Simulation summary

Formula, Symmetry, Case, Theory, Remark, Result, expt.
hexagonal Mg3Au, P63/mmc, +0.8% biaxial strain parallel to (0001), optB88-vdW, -, average DOS within approximately ±0.2 eV of the Fermi level 0.271 states/eV per atom; strain energy 1.118 meV/atom; average in-plane stress (tensile positive) 1.128 GPa, -
AuO2F6, P-1, -, optB88-vdW, -, average DOS within approximately ±0.2 eV of the Fermi level 0.912 states/eV per atom, -
hexagonal Ta2NbP3, P-6m2, -, r²SCAN+rVV10, -, average DOS within approximately ±0.2 eV of the Fermi level 0.154 states/eV per atom, -
trigonal PtVCSn, P3m1, at p = 12 GPa, PBEsol, -, average DOS within approximately ±0.2 eV of the Fermi level 0.612 states/eV per atom, -
cubic BiSi3, Im-3m, +2% biaxial strain parallel to (001), LDA (VWN), -, average DOS within approximately ±0.2 eV of the Fermi level 0.567 states/eV per atom, -
orthorhombic ordered Sn0.5Ge0.5S2, Cmmm, -, LAK, -, average DOS within approximately ±0.2 eV of the Fermi level 0.059 states/eV per atom, -
rhombohedral Ti4W2AlSn, R-3m, -, vdW-DF-C09, -, average DOS within approximately ±0.2 eV of the Fermi level 0.481 states/eV per atom, -
hexagonal NbP, P-6m2, constrained to the MoP lattice, LDA+SOC, -, average DOS within approximately ±0.2 eV of the Fermi level 0.297 states/eV per atom; mean magnitude of the group velocity on the Fermi surface 3.676 10⁵ m/s, -
Ag5CuSn2, Pmm2, -, PBEsol, -, average DOS within approximately ±0.2 eV of the Fermi level 0.270 states/eV per atom, -
Pt3In3Sn2, Pmm2, -, PBE, -, average DOS within approximately ±0.2 eV of the Fermi level 0.394 states/eV per atom, -
TaMoSe4, -, atomically thin sheet, PBE, -, average DOS within approximately ±0.2 eV of the Fermi level 0.578 states/eV per atom, -
trigonal InAuSb2, P3m1, -, PBE, -, average DOS within approximately ±0.2 eV of the Fermi level 0.582 states/eV per atom; mean magnitude of the group velocity on the Fermi surface 5.966 10⁵ m/s, -
monoclinic Ni3Sn2Bi2, Cm, uniaxial strain ∥ [100]: +3%, PBE, -, average DOS within approximately ±0.2 eV of the Fermi level 0.529 states/eV per atom; strain energy 5.504 meV/atom; longitudinal stress in uniaxial tension (+) or compression (−) 2.717 GPa, -
WReO6, -, atomically thin sheet, r2SCAN, doubtful, average DOS within approximately ±0.2 eV of the Fermi level 0.197 states/eV per atom, -
B1 HfN, -, constrained to the ScN lattice, PBE, -, average DOS within approximately ±0.2 eV of the Fermi level 0.306 states/eV per atom; mean magnitude of the group velocity on the Fermi surface 10.79 10⁵ m/s; G_Hill 164.8 GPa; Hill-averaged Young's modulus 416.8 GPa; C11 646.9 GPa; C12 118.8 GPa, "unstrained HfN (Fm-3m): Young's modulus = 420 GPa (ceramic, 298 K, stoichiometric, porosity unknown), C12 = 119 GPa (295 K, neutron scattering); unstrained HfN (cubic, Fm-3m): shear modulus = 202 GPa; unstrained HfN (rock salt, Fm-3m): C11 = 679 GPa"
trigonal PtPd2, P-3m1, constrained to the PtNi2 lattice, AM05, -, average DOS within approximately ±0.2 eV of the Fermi level 1.401 states/eV per atom; mean magnitude of the group velocity on the Fermi surface 4.070 10⁵ m/s, -
monoclinic LiZr2S4, C2/m, -1.2% biaxial strain parallel to (100), PBE, -, average DOS within approximately ±0.2 eV of the Fermi level 0.315 states/eV per atom; strain energy 2.895 meV/atom; average in-plane stress (tensile positive) -1.941 GPa, -
orthorhombic Ag3Cu3Sn2, Pmm2, -, LDA, -, average DOS within approximately ±0.2 eV of the Fermi level 0.260 states/eV per atom; G_Hill 30.45 GPa; Hill-averaged Young's modulus 84.14 GPa, -
Fe2P-type Pd2Ge, -, -, PBE, -, average DOS within approximately ±0.2 eV of the Fermi level 0.233 states/eV per atom, -
tetragonal TiMoN, I-4m2, -, PBEsol, -, average DOS within approximately ±0.2 eV of the Fermi level 0.546 states/eV per atom, -
orthorhombic Cu2Ag3Sn, Amm2, at p = 1.5 GPa, LDA, -, average DOS within approximately ±0.2 eV of the Fermi level 0.270 states/eV per atom, -
monoclinic Nb2V2WMo, C2/m, constrained to the Zr2V2WMo lattice, LDA, -, average DOS within approximately ±0.2 eV of the Fermi level 0.532 states/eV per atom, -
orthorhombic PdNiAg2, Pmmm, -, PBEsol, doubtful, average DOS within approximately ±0.2 eV of the Fermi level 0.965 states/eV per atom; spin polarisation in the vicinity of the Fermi level -56.19 %, -
InBi, F-43m, -2.4% biaxial strain in the (110) plane, optB88-vdW, doubtful, average DOS within approximately ±0.2 eV of the Fermi level 0.119 states/eV per atom, -